Computed values

SO3 in #14, applied [001]–[010] shear of +6.75% | DD-r2SCANH | calculated band gap 10.09 eV
MgIn2Se4 in #111 | B3LYP | calculated band gap 2.16 eV
C7H9NO2Se in #1, lattice parameters set to C7H9NO2S values | HISS | calculated band gap 5.48 eV
D1a WNi4 | HSE06 | calculated band gap 0.00 eV
BaY2Se3 in #164, C2/m site ordering | LDA | calculated band gap 0.00 eV
zinc-blende BeS in #216, biaxially strained by -1.5% in the (111) plane | mBJ | calculated band gap 4.22 eV [expt.: unstrained BeS (F-43m): band gap 5.5 eV]
Hf2ZrNbS8 in #156, pressurized to 6 GPa | HSE06+D3(BJ) | calculated band gap 0.00 eV
PdTa2Se6 in C2/m | optPBE-vdW | calculated band gap 0.00 eV [expt.: band gap 0 eV (a metal, no gap)]
Mg5ZnSe3Te3 in #156, biaxially strained by -1.5% in the (11-20) plane | TPSSh | calculated band gap 2.50 eV
VWS2Se2 in #164 | HSE06+D3(BJ) | calculated band gap 0.00 eV
NaTaO2 in P63/mmc | HSE06 | calculated band gap 2.33 eV
Sc5SbBi4 in #87 | PBEsol | calculated band gap 0.00 eV
C10H14MgN4O8 in #2, biaxially strained by +1.5% in the (001) plane | CAM-B3LYP | calculated band gap 8.09 eV
VFe5S8 in #6, pressurized to 20 GPa | PBEsol | calculated band gap 0.00 eV
pseudocubic Si3P4 in P-43m | WC | calculated band gap 0.16 eV
Au2ZnGa3 in #224 | HSE12s | calculated band gap 0.00 eV
FeCoAl2 in #141 | r2SCAN+rVV10 (remark: doubtful) | calculated band gap 0.00 eV
Sc2CoNiZn2 in #53 | r²SCAN | calculated band gap 0.00 eV
hexagonal delafossite YCuO2, biaxially strained by +2.4% in the (10-10) plane | MVS | calculated band gap 2.86 eV [expt.: unstrained YCuO2 (phase not stated): optical gap 3.5 eV]
Fe2AlS2 in #139 | HSE06 | calculated band gap 0.00 eV
BaCaSnAs2 in #36 | HSE06 | calculated band gap 1.00 eV
Ca2CoPt3 in #166 | HSE06 (remark: not the ground state) | calculated band gap 0.00 eV
Pb2HfTiO6 in P4/mmm, P4/mmm order with 33% unlike pairs | HSE06 | calculated band gap 2.90 eV
Zr8Nb in I4/mmm | HISS | calculated band gap 0.00 eV